Fe<sub>19</sub>Ga<sub>9</sub>O<sub>40</sub> (iron gallium oxide) in C2, No. 5; r²SCAN+U; crystallographic density D<sub>x</sub>: 5.29 g cm⁻³
Cd<sub>3</sub>Fe<sub>9</sub>O<sub>16</sub> (cadmium iron oxide) in Pm, No. 6; r²SCAN+U; crystallographic density D<sub>x</sub>: 5.58 g cm⁻³; energy relative to competing phases: 21 meV/atom
Ba<sub>2</sub>V<sub>2</sub>Se<sub>5</sub> (barium vanadium selenide) in I4/mmm, No. 139; r2SCAN meta-GGA; crystallographic density D<sub>x</sub>: 4.18 g cm⁻³; energy relative to competing phases: 340 meV/atom; cohesive energy: 4.17 eV/atom; D(E<sub>F</sub>): 0.48 per eV per atom
Y2Sc2ZrP3 in I-4m2; r²SCAN+rVV10; crystallographic density D<sub>x</sub>: 4.47 g cm⁻³; energy relative to competing phases: 158 meV/atom; cohesive energy: 5.46 eV/atom; D(E<sub>F</sub>): 0.76 per eV per atom
ScIn<sub>3</sub>O<sub>3</sub> (scandium indium oxide) in P3, No. 143; r2SCAN meta-GGA; crystallographic density D<sub>x</sub>: 6.31 g cm⁻³; energy relative to competing phases: 74 meV/atom; cohesive energy: 4.79 eV/atom; D(E<sub>F</sub>): 0.12 per eV per atom
GaSiO<sub>2</sub>(BO<sub>3</sub>) in C2/c, No. 15; r2SCAN meta-GGA; crystallographic density D<sub>x</sub>: 2.85 g cm⁻³; energy relative to competing phases: 106 meV/atom; cohesive energy: 5.98 eV/atom
AlTiN (aluminum titanium nitride) in R3m, No. 160; r2SCAN meta-GGA; crystallographic density D<sub>x</sub>: 3.95 g cm⁻³; energy relative to competing phases: 149 meV/atom; cohesive energy: 5.61 eV/atom; D(E<sub>F</sub>): 0.37 per eV per atom
ZrP<sub>2</sub>S<sub>6</sub> in P4<sub>2</sub>/m, No. 84; r2SCAN meta-GGA; crystallographic density D<sub>x</sub>: 2.60 g cm⁻³; energy relative to competing phases: -15 meV/atom; cohesive energy: 4.15 eV/atom
YSn<sub>4</sub>Ta<sub>3</sub>O<sub>13</sub> (yttrium tin tantalum oxide) in P1, No. 1; r2SCAN meta-GGA; crystallographic density D<sub>x</sub>: 6.95 g cm⁻³; energy relative to competing phases: 56 meV/atom; cohesive energy: 6.25 eV/atom
SrZrSi (strontium zirconium silicide) in P2/m, No. 10; r2SCAN meta-GGA; crystallographic density D<sub>x</sub>: 3.97 g cm⁻³; energy relative to competing phases: 79 meV/atom; cohesive energy: 4.64 eV/atom; D(E<sub>F</sub>): 0.42 per eV per atom
CuMgOF2 in P1; r2SCAN meta-GGA; crystallographic density D<sub>x</sub>: 4.45 g cm⁻³; energy relative to competing phases: 47 meV/atom; cohesive energy: 4.60 eV/atom
A-type Y2O3 in P-3m1; r2SCAN meta-GGA; crystallographic density D<sub>x</sub>: 5.54 g cm⁻³; cohesive energy: 7.17 eV/atom [experimental value: Y2O3 (Ia-3): density = 5.01 g/cm³ (theoretical density), cohesive energy = 7.21 eV per atom (with the zero-point motion left in, extrapolated to 0 K, from enthalpies of formation and atomisation)]